Calculated properties

1. GaAl3As2PSb in Pm, +0.5% biaxial strain in the (001) plane: HSE06 mean atomic volume 24.0 Å^3/atom
2. CuAg in Pmmn, no. 59: LDA mean atomic volume 13.7 Å^3/atom
3. ordered Hg0.5Zn0.5O in I-42d, no. 122: PBEsol mean atomic volume 14.3 Å^3/atom
4. PtPd3Mn4 in I4/mmm, no. 139, -3.6% uniaxial strain along [100]: HSE06 mean atomic volume 15.2 Å^3/atom
5. hexagonal antiperovskite Ba3NBi: r²SCAN+SOC mean atomic volume 34.4 Å^3/atom
6. ordered In0.25Ga0.75P in Pm, no. 6: PBEsol mean atomic volume 21.3 Å^3/atom
7. ordered Hg0.25Zn0.75S0.5Se0.5 in Cmm2, no. 35: HISS mean atomic volume 22.5 Å^3/atom
8. ordered Mg0.2Hg0.8S0.8Se0.2 in R3m, no. 160, +1.6% biaxial strain in the (0001) plane: PBEsol mean atomic volume 25.9 Å^3/atom
9. Ga2AlN3 in P3m1, no. 156, +3% uniaxial strain along [0001]: vdW-DF3-opt1 mean atomic volume 11.4 Å^3/atom
10. WRu2Ni in P4/mmm: MACE-MPA-0 (machine-learned potential) mean atomic volume 13.5 Å^3/atom
11. BaSrAgBi in F-43m, +4.5% biaxial strain in the (111) plane: AM05 mean atomic volume 35.9 Å^3/atom
12. YTeH in P-6m2, no. 187, -3.6% uniaxial strain along [0001]: MS-PBEl mean atomic volume 19.3 Å^3/atom
13. HfNi2Cu in I4/mmm, no. 139: LDA mean atomic volume 12.4 Å^3/atom
14. ordered CdS0.25Se0.5Te0.25 in P3m1, no. 156: Stillinger-Weber (force field) mean atomic volume 28.4 Å^3/atom
15. ScInAl2N4 in P-4m2, at 2.5 GPa: r2SCAN mean atomic volume 12.4 Å^3/atom
16. Al3Ga2N4P in Imm2, no. 44: PET-OMat-S (machine-learned potential) mean atomic volume 12.5 Å^3/atom
17. CaCd2ZnSe4 in R3m, no. 160: r2SCAN mean atomic volume 28.7 Å^3/atom
18. AlBSb2 in P-4m2, no. 115: LDA mean atomic volume 22.8 Å^3/atom
19. CdS (cadmium sulfide) in P63mc, no. 186, at 6 GPa: r2SCAN mean atomic volume 23.4 Å^3/atom; vs lab value: CdS (F-43m) at ambient pressure: volume = 24.81 Å³/atom (diffraction)
20. Zr3SSe5 in P3m1, no. 156, -1% biaxial strain in the (0001) plane: rVV10 mean atomic volume 25.2 Å^3/atom
21. AlB3P2As2 in Cmm2, no. 35: r²SCAN-L mean atomic volume 14.9 Å^3/atom
22. Hg3S2Te in I-4m2, no. 119: Stillinger-Weber (force field) mean atomic volume 27.7 Å^3/atom
23. InAl2NAs2 in Cm, no. 8: r2SCAN mean atomic volume 19.3 Å^3/atom
24. Al2Y in I4/mmm, no. 139: LDA mean atomic volume 20.0 Å^3/atom
25. MoCu2Au2 in P-3m1, no. 164: PBEsol mean atomic volume 14.7 Å^3/atom
26. LuSbO4 in I41/a: optB86b-vdW mean atomic volume 12.2 Å^3/atom
27. FeCuN in P4/nmm, no. 129: PBEsol mean atomic volume 9.6 Å^3/atom
28. Hf2BiN in P63/mmc, no. 194: HSE06 mean atomic volume 17.5 Å^3/atom
29. IrNiCu in I4mm, no. 107, at 5 GPa: r²SCAN+SOC mean atomic volume 12.0 Å^3/atom
30. zinc-blende beryllium sulfide: AFQMC mean atomic volume 14.3 Å^3/atom
31. Y3GaO6 in Cmc21, at 12 GPa: r2SCAN mean atomic volume 12.4 Å^3/atom
32. Ca2PdZn2 in Immm, no. 71: r²SCAN+SOC mean atomic volume 21.8 Å^3/atom